First-principles data

compound  symmetry  observed  theory  remark  calculated bandgap energy [eV]
GaTiSe3  No. 11  -  DFT-HSE06  -  0.87
(NH4)2Co(H2P2O7)2·2H2O  No. 2  -  DFT-HSE06  -  5.13
Cu4Au5In  No. 123  -  DFT-HSE06  -  0.00
La2AsH3  No. 12  -  DFT-HSE06  -  1.44
Rb2NiPt2O6  No. 12  -  r²SCAN+U  -  2.27
H-NdBO3  -  -  DFT-HSE06  4f levels left out  6.79
UAs2  No. 129  band gap 0 eV (a metal, no gap)  DFT-HSE06  -  0.00
CsBa2LaBr8  No. 47  -  DFT-HSE06  -  4.45
RbInICl  No. 160  -  DFT-HSE06  -  3.37
Sc3(SeO3)4F  No. 173  -  DFT-HSE06  -  5.81
Rb2PdIBr3  No. 38  -  DFT-HSE06  -  2.16
KAg2SbBr8  No. 2  -  r²SCAN+rVV10  -  0.00